| crystal | space group | method | atomic volume [Å³ per atom] | experimental value |
|---|---|---|---|---|
| YMg2 | I4/mmm | r2SCAN meta-GGA | 25.9 | YMg2 (P63/mmc): volume = 25.65 Å³/atom (diffraction) |